formula	symmetry	system	theory	remark	volume [Å³/atom]	experimental value
MgZn3S2Se2	R3m	+1% uniaxial strain along [0001]	r2SCAN+D3(BJ)	-	21.7	-
Si6CGe5	C2, monoclinic	-	DFT-r2SCAN	-	19.0	-
L10 CoPt	-	+1.2% axial strain in the [110] direction	DFT-r2SCAN	-	13.4	unstrained CoPt (P4/mmm): volume = 13.34 Å³/atom (diffraction)
HfZrTiS6	P3m1, trigonal	+1.5% axial strain in the [11-20] direction	rVV10	-	22.1	-
ThCr2Si2-type LaCo2P2	-	at 6 GPa	vdW-DF2	-	16.5	-
LaFe2SbAs	Cmcm, orthorhombic	-	HISS	doubtful: the cell isn't fully relaxed	21.7	-
Cd5Se4Te	R3m	-	r2SCAN-L	-	30.5	-
Ba3SrO4	Cmmm	-	MACE-MPA-0 (machine-learned potential)	-	20.8	-
LaSc2AlN4	R3m, rhombohedral	-	DFT-PBEsol	-	11.9	-
InGaZnO4	R3m	+0.5% biaxial strain in the (10-10) plane	DFT-r2SCAN	-	11.8	-
Cu2CdTiSTe3	Cm	-	DFT-HSE06	-	26.8	-
silver thiophosphate	Pmn2_1, orthorhombic	under biaxial strain of +1.5% in the (001) plane	HISS	-	22.2	unstrained Ag3PS4 (Pmn21): volume = 21.32 Å³/atom (diffraction)